DFT results

(100) beta-NaFeO2-type MgSiN$_{2}$ surface, d$_{slab}$ = 10.6 Å by AM05 -> ionization potential 4.6 eV
(110) rock salt LiI surface, d$_{slab}$ = 4.2 Å by HSE06@PBE -> electron affinity 1.9 eV [observed: LiI (Fm-3m): electron affinity 1.4 eV]
Au$_{2}$InGa$_{2}$, slab model of the (0001) surface, film thickness ~13 Å, plane indexed on the ordered lattice, Al replacing the outermost Ga atoms by PBEsol -> density of states within about 0.2 eV of the Fermi level 0.369 states/eV per atom
orthorhombic Al$_{2}$B$_{2}$PN$_{3}$ (No. 42) by PBEsol -> mean distance from P to its 4 nearest neighbours 2.060 Å
ZrWC$_{2}$, slab model of the (11-20) surface, film thickness ~9 Å, plane indexed on the ordered lattice, V replacing the outermost W atoms by PBEsol -> work function 3.5 eV
monoclinic Hf$_{2}$S$_{3}$O (No. 4) by PBE -> shortest distance between two atoms 2.102 Å
ThCr2Si2-type BaRu2As2 (I4/mmm), (101) surface, 11.9 Å film by PBE -> surface energy 1.2 J/m²
orthorhombic ordered Sn$_{0.5}$Ge$_{0.5}$Se (No. 26), two-dimensional (2D) nanosheet, 1L by rev-vdW-DF2 (remark: doubtful) -> electron affinity 3.9 eV
Hg2Zn3S4Se (R3m) by Stillinger-Weber (force field) -> shear modulus (Hill average) 29.62 GPa, Young's modulus (Hill average) 79.17 GPa, elastic constant C11 120.7 GPa, elastic constant C12 60.73 GPa, elastic constant C13 58.00 GPa, elastic constant C33 131.6 GPa
L10 CuPd (P4/mmm) by PET-OMAD-S (machine-learned potential) -> volume 13 Å³ per atom [observed: CuPd (Pm-3m): volume 13.34 Å³/atom (diffraction)]
(11-20) rhombohedral AgAl surface (No. 166), d$_{slab}$ = 7.4 Å by PBE -> surface energy 0.8 J/m²
(11-20) rhombohedral ordered SnSe$_{0.5}$Te$_{0.5}$ surface (No. 166), d$_{slab}$ = 8.7 Å by PBE (remark: doubtful: it includes the strain energy of another functional's geometry) -> surface energy 0.2 J/m²